r2SCAN+rVV10 gives zinc and tantalum co-doped zinc blende AlN, 25 at.% Zn and 12.5 at.% Ta on the cation sublattice (unstressed, disorder represented by a single Al30Zn12Ta6N48 quasirandom cell) (remark: not checked against measurements) an a-axis lattice parameter of 4.477 Å. RPBE predicts that zirconium disilicide (ZrSi2) (space group Cmcm) has an a-axis length of 3.7237 Å, a unit-cell edge length b of 14.9014 Å and a c-axis length of 3.696 Å. In the lab, it shows a = 3.706, b = 14.735, c = 3.672 Å (diffraction, on the paper's own axes). RPBE gives Heusler Au2ZrIn an a-axis length of 6.876 Å. In the lab, it shows a = 6.73 Å (diffraction). LDA gives a periodic anatase TiO2/ZrO2 (001) heterostructure (2/2 cation monolayers per period, unstressed, P21/m phase, axes as in the undistorted anatase cell, a ≤ b) (remark: not checked against measurements) a cell length a of 3.809 Å, a cell parameter along the b axis of 3.873 Å, a c-axis length of 10.064 Å, a V/f.u. of 37.06 Å^3 and a largest absolute difference between a cell angle and 90° of 3.3 °. LDA predicts that the wurtzite polymorph of Zn0.67Mg0.33O missing 2.08% of its lattice oxygen with the resulting vacancies uncompensated (unstressed, disorder represented by a single Zn32Mg16O47 quasirandom cell) (remark: not checked against measurements) has an a-axis lattice parameter of 3.195 Å and a unit-cell parameter c of 5.098 Å. r2SCAN+rVV10 gives lanthanum-doped GaN, hexagonal BN-like polymorph with planarity enforced, 8.33% cation-site doping (unstressed, disorder represented by a single Ga44La4N48 quasirandom cell) (remark: not checked against measurements) an a-axis lattice parameter of 3.377 Å and a unit-cell parameter c of 4.818 Å. LDA predicts that perovskite CaTiO3 with 1 Mg for Ti and 2 Ta for Ti in 8 formula units (lowest arrangement found, stress-free, space group P1, pseudocubic axes a ≤ b ≤ c) (remark: not checked against measurements) has a cell length a of 3.787 Å, a cell parameter along the b axis of 3.803 Å, a c-axis length of 3.817 Å, a V/f.u. of 54.94 Å^3, a mean bridging-anion bond angle between neighbouring octahedra of 151.2 ° and a largest absolute difference between a cell angle and 90° of 1.6 °. RPBE predicts that L10 CuAu (space group P4/mmm) (remark: the lattice has imaginary phonons at 295 K in one or more functionals) has an a-axis length of 2.907 Å and a c-axis length of 3.665 Å. When it is measured, a = 2.8, c = 3.67 Å (X-ray diffraction). r²SCAN gives AuGa2 (space group Fm-3m) an a-axis length of 6.098 Å. In experiments on it, a = 6.08 Å (fluorite, 298 K). r²SCAN gives polar Pca2₁ HfO2 with cation-site fractions of 3.12% La and 3.12% Nb (unstressed, disorder represented by a single Hf30LaNbO64 quasirandom cell) (remark: not checked against measurements) an a-axis lattice parameter of 5.264 Å, a unit-cell edge b of 5.049 Å and a unit-cell parameter c of 5.078 Å. GGA-PBEsol predicts that a NaCl-type SrO–BaO superlattice with (001) orientation (period of 1 + 1 cation planes, relaxed to zero stress, P4mm symmetry, axes a_pc ≤ b_pc) (remark: not checked against measurements) has a cell length a of 5.303 Å, a cell parameter along the b axis of 5.303 Å, a c-axis length of 5.391 Å and a V/f.u. of 37.90 Å^3. LDA predicts that perovskite SrTiO3 with 2 La for Sr and 2 Sc for Ti in 8 formula units (one quasi-random cell, stress-free, space group Cc, pseudocubic axes a ≤ b ≤ c) (remark: not checked against measurements; its symmetry isn't settled) has a cell length a of 3.893 Å, a cell parameter along the b axis of 3.893 Å, a c-axis length of 3.895 Å, a V/f.u. of 59.02 Å^3, a mean bridging-anion bond angle between neighbouring octahedra of 163.3 ° and a largest absolute difference between a cell angle and 90° of 0.2 °. LDA gives boron-doped AlN, hexagonal BN-like polymorph with planarity enforced, 4.17% cation-site doping (epitaxially strained to the (0001) plane of the wurtzite phase at +1% biaxial strain, single Al46B2N48 SQS) (remark: not checked against measurements) an a-axis lattice parameter of 3.098 Å and a unit-cell parameter c of 4.370 Å. GGA-PBEsol predicts that the Ruddlesden-Popper form of Ba3Zr2O7 ((001) film at 0% biaxial strain, space group Cmcm, the ideal Ruddlesden-Popper cell's axes a ≤ b) (remark: not checked against measurements; functionals give different space groups) has a cell length a of 4.182 Å, a cell parameter along the b axis of 4.182 Å, a c-axis length of 21.642 Å, a V/f.u. of 189.23 Å^3 and a mean bridging-anion bond angle between neighbouring octahedra of 175.5 °. r²SCAN gives LaOs2B2 (space group Fddd) (lattice parameters a < b < c) an a-axis length of 6.578 Å, a unit-cell edge length b of 9.183 Å and a c-axis length of 10.187 Å. r²SCAN predicts that polar orthorhombic (Pca21) Hf0.5Zr0.5O2 with Ti on 6.25% of the cation sites (stress-free, one quasi-random Hf15Zr15Ti2O64 cell) (remark: not checked against measurements) has an a-axis lattice parameter of 5.265 Å, a unit-cell edge b of 5.031 Å and a unit-cell parameter c of 5.066 Å.